Simulation summary

Calculations on Ti6Sc2N (Fm-3m) (uniaxial strain ∥ [001]: +3%, transverse dimensions constant) with DFT (PBEsol) yield a N(E) within ~0.2 eV of EF of 1.414 states/eV per atom, a strain energy of 5.808 meV/atom and a uniaxial stress (tension positive) of 3.468 GPa.
With DFT (PBEsol), we obtain for ordered MnSe0.75S0.25 (P-43m) (constrained to the Mg4Se3S lattice) a C44 of 19.61 GPa, a largest on-site spin moment of 4.363 Bohr magnetons, a Poisson's ratio (Hill) of 0.336, a polycrystalline P-wave velocity of 3.800 km/s, a S-wave velocity of the polycrystalline material of 1.889 km/s and a Debye temperature derived from elastic moduli of 215.2 K.
With PBEsol+DMFT, we obtain for NbCu7 (Fm-3m) (-0.8% biaxial strain in the (001) plane) a largest lasting magnetic moment of any d shell in the paramagnetic regime of 1.045 Bohr magnetons and a max. instantaneous d moment of 2.017 Bohr magnetons.
Calculations on Al6N2P3As (P3m1) with MACE-MPA-0+D3(BJ) (machine-learned potential) yield an atomic volume of 17 Å³/atom.
With MACE-MPA-0 (machine-learned potential), we obtain for CuLu2O4 (I4/mmm) a C44 of 16.83 GPa and a Poisson's ratio (Hill) of 0.346.
Experimentally, TeO2 (Pbca) at ambient pressure has a volume of 15.36 Å³/atom (diffraction). Calculations on β-TeO2 (Pbca) (at 2 GPa) with PET-OMat-S+D3(BJ) (machine-learned potential) yield an atomic volume of 15 Å³/atom.
Calculations on ScAu2Zn (Fm-3m) with DFT (PBEsol) yield a lattice parameter a of 6.477 Å, a theoretical density of 12.33 g/cm³ and an average nearest-neighbor distance of 2.804 Å.
With PBEsol+U, we obtain for GaZnF5 (Immm) an electron effective mass of 0.42 mₑ.
Calculations on V2WO6 (C2) (collinear AFM, moments changing sign from one (110) plane to the next) with HSE06 hybrid DFT yield a theoretical band-gap energy of 1.3 eV.
Calculations on HfZr4SiN2 (P-6m2) with vdW-DF3-opt2 yield an atomic volume of 16 Å³/atom.
With PET-OMat-S (machine-learned potential), we obtain for Ag2HgPbS2Te2 (Aem2) a bulk modulus K of 39 GPa.
With DFT-LDA, we obtain for Pt6Ti2B (Fm-3m) a net spin moment of 0.3 μB per atom.
With DFT-LDA, we obtain for Mo2N (I4_1/amd) a N(E) within ~0.2 eV of EF of 0.674 states/eV per atom.
With OFR2, we obtain for Pt4NbS6Se4 (P3m1) (remark: doubtful: it includes the strain energy of another functional's geometry) a formation energy from the elements of -0.6 eV atom⁻¹.
Measurements on MgGeP2 (sphalerite, F-43m) find a band gap of 2.0 eV. Calculations on MgGeP2 (I-42d) with HSE06 hybrid DFT yield a theoretical band-gap energy of 2.1 eV.
With SCAN+rVV10, we obtain for SrRuO3 (P21/m) a direction-averaged hole mass mh (harmonic mean) of 0.937 mₑ.
With r2SCAN meta-GGA, we obtain for NbSrSb2 (R-3m) an atomic volume of 28 Å³/atom.
With MACE-MPA-0 (machine-learned potential), we obtain for Ag3BiO4 (P-43m) (remark: without LO-TO splitting) a highest Γ-point phonon frequency of 430 cm-1.
Calculations on Zr5TaRu8Ga2 (P2/m) (+2.4% biaxial strain in the (100) plane) with HISS yield a N(E) within ~0.4 eV of EF of 0.242 states/eV per atom.
With B3PW91, we obtain for CuSr2LiO4 (P4/mmm) a theoretical minimum direct energy gap of 2.713 eV.
With DFT (PBEsol), we obtain for AcLi3Sb2 (P-3m1) a G_Hill of 30.12 GPa, an E_VRH of 72.98 GPa, a C11 of 89.43 GPa, a C12 of 15.00 GPa and a C13 of 20.61 GPa.
Calculations on CoPd5 (Cmmm) (spins 120° spiral) with DFT-LDA yield a net spin moment of 0.0 μB per atom.
Experimentally, C4H8N2S2 (C2/c) has a volume of 9.57 Å³/atom (273 K, diffraction). Calculations on C4H8N2S2 (C2/c) with r2SCAN+D3(BJ) yield an atomic volume of 9 Å³/atom.
With rVV10, we obtain for C16H6S6 (C2/c) (at 1.5 GPa) a direction-averaged hole mass mh (harmonic mean) of 1.072 mₑ.